Calculated properties

We ran PBEsol on Rb2KB2Ta3O12 (Amm2, #38) and found that its mean electron mass is 0.54 m_e.

We ran LDA on a 2D form of Cr2ICl2Br3 and found that its mean electron mass is 2.08 m_e.

When the (100) surface of β-tin (I41/amd, #141) (thickness t = 11.9 Å) is calculated with PBE, the mean distance to the nearest neighbour is 3.007 Å, the distance between the film's outermost nuclei is 9.000 Å and the shortest distance between two atoms is 3.007 Å.

When the (11-20) surface of ordered Si0.5Ge0.5 (P-3m1, #164) (H-passivated thin film, t = 9.9 Å) is calculated with r²SCAN (remark: doubtful: it includes the strain energy of another functional's geometry), the surface energy relative to the bulk and H2 molecules is 0.246 J/m².

We ran PBE on In_Mg (next to 7 Mg and 7 Sc) in ScMg2 (I41/amd, #141) (dopant: In, 12.5%) and found that its lattice constant a is 4.509 Å, its lattice constant c is 27.28 Å, its mean distance from the doped site to its 14 nearest neighbours is 3.376 Å and its change in volume per atom is 0.520 %.

We ran PET-OMAD-S (machine-learned potential) on the (001) surface of β-lanthanum (thickness t = 20.6 Å) and found that its surface energy is 0.57 J/m2.

We ran revPBE on α-tungsten monoboride (I41/amd, #141) and found that its density of states within about 0.4 eV of the Fermi level is 0.303 states/eV per atom.

When the (11-20) surface of GaAlNP (R3m, #160) (thickness t = 7.1 Å) is calculated with PBE+D3(BJ), the electron affinity is 4.42 eV.

We ran MACE-MPA-0 (machine-learned potential) on ordered Ba0.5Sr0.5O (P4/mmm, #123) and found that its volume is 19.8 Å³/atom.

When a 2D form of ordered In0.5Ga0.5Se (P3m1, #156) (N = 2 layers) is calculated with HSE06@PBE, the electron affinity is 4.36 eV.

When MoGeSi (I4mm, #107) is calculated with PBEsol, the lattice constant a is 3.242 Å and the lattice constant c is 8.002 Å.

We ran PBEsol on Ba2ZrTiO6 (P4/mmm, #123) and found that its energy of formation is -3.29 eV/atom.

When the (11-20) surface of NaLaOSe (R3m, #160) (thickness t = 16.0 Å) is calculated with r²SCAN, the ionization energy is 4.08 eV.

When V_Zn⁰ in zinc metasilicate (C2/m, #12) (30-site supercell, all Δμ = 0 relative to the elemental phases) is calculated with r²SCAN+rVV10 (remark: doubtful: it includes the strain energy of another functional's geometry), the defect formation energy is 6.52 eV.

We ran MACE-MPA-0 (machine-learned potential) on Sn_Sb in half-Heusler ZrCoSb (F-43m, #216) (1 out of 8) and found that its substitution energy is 0.69 eV.

In experiments on CuInSe2 (I-42d), the ionisation energy is 5.65 eV (single crystal, (011) face, photoelectron spectroscopy). When the (110) surface of α-copper indium diselenide (thickness t = 8.3 Å) is calculated with PBE, the ionization energy is 5.02 eV.